First-principles data

With r²SCAN+rVV10, we obtain for vacancy-compensated Lu-doped Pca2₁ ZrO2, Lu on 6.25% of cation sites and vacancies on 1.56% of O sites ((111) epitaxial film, 0% biaxial strain, alloy modeled by one Zr30Lu2O63 SQS) (remark: not checked against measurements) an a-axis length of 5.270 Å, a unit-cell parameter b of 5.070 Å and a c lattice parameter of 5.112 Å. With r²SCAN+rVV10, we obtain for layered hexagonal (held flat) GaN with Mg on 4.17% of the cation sites and Hf on 4.17% of the cation sites (stress-free, one quasi-random Ga44Mg2Hf2N48 cell) (remark: not checked against measurements) an a-axis length of 3.330 Å and a c lattice parameter of 4.678 Å. With r²SCAN+rVV10, we obtain for layered hexagonal Al0.67Sc0.33N alloyed with Ga (25% of the cation sublattice), flat layers imposed (stress-free, Al20Sc16Ga12N48 SQS supercell, one configuration) an a-axis length of 3.437 Å and a c lattice parameter of 4.378 Å. With r2SCAN, we obtain for polar orthorhombic (Pca21) ZrO2 ((101) film at +3% biaxial strain) (remark: not checked against measurements) an a-axis length of 5.316 Å, a unit-cell parameter b of 5.224 Å and a c lattice parameter of 5.101 Å. With r2SCAN, we obtain for Sm-type Li an a-axis length of the hexagonal cell of 3.098 Å and a lattice parameter c (hexagonal setting) of 22.768 Å. Calculations on zinc blende GaN with Mg on 4.17% of the cation sites and O on 4.17% of the anion sites (stress-free, one quasi-random Ga46Mg2N46O2 cell) with r²SCAN+rVV10 (remark: not checked against measurements) yield an a-axis length of 4.496 Å. With LDA, we obtain for wurtzite ZnO:Mg with 50% cation substitution and Mg columns running along the c axis (Zn24Mg24O48 supercell, zero stress) (remark: not checked against measurements) an a-axis length of 3.216 Å and a c lattice parameter of 5.093 Å. With RPBE, we obtain for TiSi2-type TiGe2 (lattice parameters ordered a < b < c) a unit cell dimension a of 5.1169 Å, a b-axis lattice constant of 8.742 Å and a unit-cell parameter c of 8.8846 Å. Measurements on it find a = 8.611, b = 5.031, c = 8.789 Å (powder XRD, on the paper's own axes). Calculations on layered-hexagonal GaN with zero layer buckling imposed (coherent with the wurtzite (0001) plane under 0% biaxial strain) with r2SCAN (remark: not checked against measurements) yield an a-axis length of 3.184 Å and a c lattice parameter of 5.118 Å. With r2SCAN, we obtain for ZrVP in Pnma (axes b < a < c) a unit cell dimension a of 6.610 Å, a b-axis lattice constant of 3.511 Å and a unit-cell parameter c of 7.899 Å. When it is measured, a = 6.602, b = 3.538, c = 7.908 Å (diffraction, on the paper's own axes). Calculations on hexagonal CuLuSi in P63/mmc, hexagonal with r2SCAN yield a unit cell dimension a of 4.061 Å and a unit-cell parameter c of 7.292 Å. When CuLuSi (P63/mmc) is measured, a = 4.13, c = 7.04 Å (diffraction). With PBEsol, we obtain for a perovskite SrTiO3/BaZrO3 (111) superlattice (P1 phase, stress-free 3/1 cation-layer sequence, a ≤ b ≤ c along the pseudocubic axes) (remark: not checked against measurements; its symmetry isn't settled) a unit-cell dimension a of 3.966 Å, a b lattice parameter of 3.968 Å, a unit cell parameter c of 3.968 Å, a cell volume per formula unit of 62.44 Å^3, a mean octahedron–anion–octahedron bond angle of 170.6 deg and a largest departure of a unit-cell angle from 90° of 0.1 deg. Calculations on ZnO (wurtzite), Na content 4.17% and Sc content 4.17% of cation sites (stress-free, Zn44Na2Sc2O48 SQS supercell, one configuration) with r2SCAN (remark: not checked against measurements) yield an a-axis length of 3.261 Å and a c lattice parameter of 5.216 Å. With r2SCAN, we obtain for cuprostibite (Cu2Sb) a unit cell dimension a of 4.0033 Å and a unit-cell parameter c of 6.0457 Å. In experiments on Cu2Sb (P4/nmm), a = 4, c = 6.092 Å (tetragonal). Calculations on polar orthorhombic (Pca21) Hf0.5Zr0.5O2 with Ge on 3.12% of the cation sites (stress-free, one quasi-random Zr16Hf15GeO64 cell) with PBEsol (remark: not checked against measurements) yield an a-axis length of 5.252 Å, a unit-cell parameter b of 5.025 Å and a c lattice parameter of 5.051 Å. With HSE06, we obtain for the polar Pca2₁ phase of Hf0.5Zr0.5O2 with 6.25 cat.% La and F on 3.12% of anion sites (stress-free, Hf15Zr15La2O62F2 SQS supercell, one configuration) (remark: not checked against measurements) an a-axis length of 5.300 Å, a unit-cell parameter b of 5.089 Å and a c lattice parameter of 5.119 Å. With PBEsol, we obtain for Hf0.5Zr0.5O2 (polar orthorhombic, Pca2_1) co-doped with Ga on 6.25% and Sc on 6.25% of cation sites, with charge-compensating vacancies on 3.12% of the O sublattice (stress-free, Hf14Zr14Ga2Sc2O62 SQS supercell, one configuration) (remark: not checked against measurements; a more distorted form of the stress-free polar phase is lower) an a-axis length of 5.234 Å, a unit-cell parameter b of 5.032 Å and a c lattice parameter of 5.057 Å. With r2SCAN, we obtain for polar orthorhombic (Pca21) Hf0.5Zr0.5O2 with Sc on 12.5% of the cation sites and Nb on 12.5% of the cation sites (stress-free, one quasi-random Hf12Zr12Sc4Nb4O64 cell) (remark: not checked against measurements) an a-axis length of 5.253 Å, a unit-cell parameter b of 5.021 Å and a c lattice parameter of 5.058 Å. With PBEsol, we obtain for layered hexagonal (held flat) AlN with Sc on 33.3% of the cation sites, with the dopants filling adjacent basal planes in turn (stress-free, Al32Sc16N48 cell) an a-axis length of 3.468 Å and a c lattice parameter of 4.210 Å. Calculations on vacancy-compensated Ni-doped Pca2₁ HfO2, Ni on 9.38% of cation sites and vacancies on 4.69% of O sites (stress-free, Hf29Ni3O61 SQS supercell, one configuration) with HSE06 (remark: not checked against measurements) yield an a-axis length of 5.210 Å, a unit-cell parameter b of 5.032 Å and a c lattice parameter of 5.065 Å. With PBEsol, we obtain for layered hexagonal (held flat) GaN with Be on 12.5% of the cation sites and compensating vacancies on 4.17% of the N sites (stress-free, one quasi-random Ga42Be6N46 cell) (remark: not checked against measurements) an a-axis length of 3.283 Å and a c lattice parameter of 4.679 Å. Calculations on vacancy-compensated Al-doped Pca2₁ ZrO2, Al on 6.25% of cation sites and vacancies on 1.56% of O sites ((111) epitaxial film, +1% biaxial strain, alloy modeled by one Zr30Al2O63 SQS) with r²SCAN+rVV10 (remark: not checked against measurements) yield an a-axis length of 5.287 Å, a unit-cell parameter b of 5.057 Å and a c lattice parameter of 5.074 Å. Calculations on rutile TiO2 with 3 Ga for Ti and 3 Ta for Ti in 8 formula units (one quasi-random cell, stress-free, space group Imm2, the ideal rutile cell's axes a ≤ b) with LDA (remark: not checked against measurements) yield a unit-cell dimension a of 4.601 Å, a b lattice parameter of 4.601 Å, a unit cell parameter c of 2.983 Å, a cell volume per formula unit of 31.57 Å^3 and a largest departure of a unit-cell angle from 90° of 0.5 deg. With r2SCAN, we obtain for cubic (zinc blende) Al0.75Sc0.25N with 12.5 cation% substitutional Be and compensating N vacancies (4.17% of N sites) (stress-free, Al30Sc12Be6N46 SQS supercell, one configuration) (remark: not checked against measurements) an a-axis length of 4.469 Å. Calculations on AlN with dual cation substitution by Zn (33.3%) and Ta (16.7%) in the layered-hexagonal (h-BN-type) phase, layers held planar (stress-free, Al24Zn16Ta8N48 SQS supercell, one configuration) with PBEsol (remark: not checked against measurements) yield an a-axis length of 3.383 Å and a c lattice parameter of 4.398 Å. With r2SCAN, we obtain for tetragonal Rh2CaGe2 in I4/mmm, tetragonal a unit cell dimension a of 4.142 Å and a unit-cell parameter c of 10.4095 Å. With HSE06, we obtain for Pca2₁ Hf0.5Zr0.5O2 with an uncompensated oxygen-vacancy concentration of 4.69% of the O sublattice (stress-free, Hf16Zr16O61 SQS supercell, one configuration) (remark: not checked against measurements) an a-axis length of 5.250 Å, a unit-cell parameter b of 5.047 Å and a c lattice parameter of 5.048 Å. Calculations on vacancy-compensated Zn-doped Pca2₁ ZrO2, Zn on 3.12% of cation sites and vacancies on 1.56% of O sites ((111) epitaxial film, 0% biaxial strain, alloy modeled by one Zr31ZnO63 SQS) with r2SCAN (remark: not checked against measurements) yield an a-axis length of 5.287 Å, a unit-cell parameter b of 5.072 Å and a c lattice parameter of 5.107 Å. Calculations on cubic BiAuCa with r2SCAN (remark: without dispersion, so weakly bound layers or chains may lie too far apart) yield a unit cell dimension a of 6.906 Å. When it is measured, a = 6.851 Å (diffraction). With r2SCAN, we obtain for LaPt4Ge12 in Im-3 a unit cell dimension a of 8.659 Å. Measurements on it find a = 8.623 Å. With HSE06, we obtain for AlN (wurtzite), Dy content 8.33% of cation sites (stress-free, Al44Dy4N48 SQS supercell, one configuration) (remark: not checked against measurements) an a-axis length of 3.168 Å and a c lattice parameter of 5.021 Å. With LDA, we obtain for cubic rocksalt (B1) GaN with 25% lutetium substitution on the cation sublattice (stress-free, Ga36Lu12N48 SQS supercell, one configuration) (remark: not checked against measurements) an a-axis length of 4.335 Å.